Calculated properties

With HSEsol, we obtain for TiRhNiCu (No. 47) (remark: without LO-TO splitting) a highest Γ-point phonon frequency of 276 1/cm.

With PBEsol, we obtain for BaFe2C2 (No. 139) (+1.5% biaxial strain in the (001) plane) a lowest q = 0 optical phonon frequency ν_opt (minus sign if imaginary) of 89.48 1/cm.

With LDA, we obtain for Ta2AlC MAX phase (P63/mmc) an average volume per atom of 13.9 Å³/atom.

With GW (G0W0@HSE06), we obtain for CsBeBr3 (No. 36) a computed bandgap energy of 7.39 eV.

Calculations on Mg2RuIn2Ga (No. 12) with PBEsol yield a bulk modulus B of 85 GPa.

With r²SCAN, we obtain for YCuOTe (No. 129) a lowest q = 0 optical phonon frequency ν_opt (minus sign if imaginary) of 50.73 1/cm, an orientationally averaged electronic relative permittivity εr,∞ of 7.962 and a direction-averaged n(0) of 2.822.

With LDA, we obtain for Ge5Si3 (R3m) (+2.4% uniaxial strain along [11-20], other dimensions held) a computed bandgap energy of 0.35 eV.

Calculations on CaMgSe2 (P4/mmm) with AM05 yield an average volume per atom of 23.4 Å³/atom.

With r²SCAN, we obtain for TiSn5In2O2 (No. 139) a crystal density of 6.532 g cm⁻³, a mean distance to the closest neighbouring atom of 2.503 Å, an a of 6.432 Å, a lattice parameter c of 11.10 Å, an average bond length from Ti to its 2 closest atoms of 1.858 Å and an average bond length from Sn to its 2 closest atoms of 2.605 Å.

Calculations on Mg3SeO2 (No. 36) with mBJ yield a directionally averaged hole effective mass (harmonic mean) of 2.309 m₀.

With SCAN+rVV10, we obtain for open-framework silicon (Si24) (-0.5% biaxial strain in the (010) plane) an average volume per atom of 21.2 Å³/atom. Experiment gives unstrained Si (Fd-3m) a volume of 20.02 Å³/atom (298 K, diffraction).

Calculations on ordered Hf0.5Zr0.5S2 (No. 10) with r²SCAN+D3(BJ) yield an average volume per atom of 22.8 Å³/atom.

With WC, we obtain for TlHHfF6 (No. 1) (remark: doubtful: it includes the strain energy of another functional's geometry) an enthalpy of formation of -2.81 eV atom⁻¹.

Calculations on TiPtCu2 (No. 63) with LDA (remark: doubtful: it includes the strain energy of another functional's geometry) yield an enthalpy of formation of -0.38 eV atom⁻¹.

With SCAN+rVV10, we obtain for FrLi3S2 (No. 164) a me* of 0.39 m₀.

Calculations on Cu2HgI4 (P-42m) with PET-OMAD-S (machine-learned potential) yield an enthalpy of formation of -0.35 eV atom⁻¹.